[DFT (r2SCAN)] La2Pt2Ge3 (P21/m), point defect K_La (9-fold site), sublattice concentration 1/8: density of states within about 0.4 eV of the Fermi level = 0.377 states/eV per atom
[mBEEF] ZrNbV4 (F-43m): density of states within about 0.4 eV of the Fermi level = 1.470 states/eV per atom
[r2SCAN+SOC] CuAu-type NiPt: density of states within about 0.4 eV of the Fermi level = 1.085 states/eV per atom, largest spin moment on one atom = 0.889 μB, largest orbital moment on one atom, in size = 0.070 μB [lab value: Ni0.5Pt0.5 (alloy, Fm-3m): ordered moment = 0.28 μB (for Ni, magnetic diffuse neutron scattering)]
[hybrid DFT (HSE06)] BaLaZn2Si2 (P-3m1): density of states within about 0.4 eV of the Fermi level = 0.429 states/eV per atom
[hybrid DFT (HSE06)] D022 VAl3 (I4/mmm), Li substituting for V, 1 in 9: density of states within about 0.4 eV of the Fermi level = 0.159 states/eV per atom
[DFT (r2SCAN)] Ti6PdBi (Pm-3), neutral point defect v_Ti, 32-atom simulation cell: density of states within about 0.4 eV of the Fermi level = 1.137 states/eV per atom
[hybrid DFT (HSE06)] Hf4NbMoC5N (P1): density of states within about 0.4 eV of the Fermi level = 0.306 states/eV per atom, energy of mixing from Hf4NbMoN6 and Hf4NbMoC6 in the Amm2 structure = -5.604 meV/atom
[DFT (PBEsol)] Cr4FeIr4 (Imm2): density of states within about 0.4 eV of the Fermi level = 1.236 states/eV per atom, shear modulus (Hill average) = 168.3 GPa, Young's modulus (Hill average) = 431.2 GPa, highest zone-centre vibration of the computed cell = 266.4 cm⁻¹, Poisson's ratio (Hill average) = 0.281, longitudinal speed of sound in a polycrystal = 6.013 km/s
[r2SCAN+SOC] In3Al2N3As2 (Cm): density of states within about 0.4 eV of the Fermi level = 0.046 states/eV per atom
[r2SCAN+D3(BJ)] ZrNbSn2S8 (Pm), point defect Ga_Sn (site 2 of 2), sublattice concentration 1/8: density of states within about 0.4 eV of the Fermi level = 0.188 states/eV per atom
[TASK] MnIr5 (P2/m): density of states within about 0.4 eV of the Fermi level = 0.793 states/eV per atom, spin polarisation near the Fermi level = 22.83 %, largest spin moment on one atom = 3.815 μB
[hybrid DFT (HSE06)] Hf5TaC6 (C2/m): density of states within about 0.4 eV of the Fermi level = 0.127 states/eV per atom